## hexagonal CuTlO₂ (No. 194)
DFT (PBEsol) results
mean atomic volume: 15.5 Å^3/atom

## Cu2WS4, sheet, +2% uniaxial strain in its plane, at right angles to a shortest lattice vector
hybrid DFT (HSE06) results
E_vac − E_VBM: 6.48 eV

## rhombohedral MgCdS₂ (No. 166), -0.75% biaxial strain parallel to (0001)
DFT-LDA results
average electron effective mass: 0.27 mₑ

## trigonal W₄SeTe₇ (No. 156)
rev-vdW-DF2 results
harmonic average of the effective mass of holes over crystal directions: 1.345 mₑ

## orthorhombic Ga₂Al₂AsP₃ (No. 42), uniaxial strain ε = +1% along [010]
PBEsol+D3(BJ) results
harmonic average of the effective mass of holes over crystal directions: 0.244 mₑ

## LaSO (Cmce), +0.75% uniaxial strain along [100]
DFT (r2SCAN) results
lowest optical-branch frequency at the BZ center (negative for an imaginary mode): 103.4 cm^-1

## La2TiRuO6 (P4/mmm)
WC results
theoretical band gap E_g: 0.00 eV

## kyanite (Al₂SiO₅), uniaxial strain ε = +2% along [001]
DFT (PBE) results
a: 5.607 angstrom
b-axis lattice constant: 7.188 angstrom
cell length c: 8.094 angstrom
density ρ: 3.511 g/cm^3
average nearest-neighbour interatomic distance: 1.740 angstrom
shortest O–neighbor distance in the first coordination shell: 1.639 angstrom
lab value: Al2SiO5 (P-1): a = 7.12, b = 7.848, c = 5.574 Å (single crystal, single-crystal X-ray diffraction, on the paper's own axes); unstrained Al2SiO5 (kyanite, P-1): density = 3.6 g/cm³ (from specific gravity)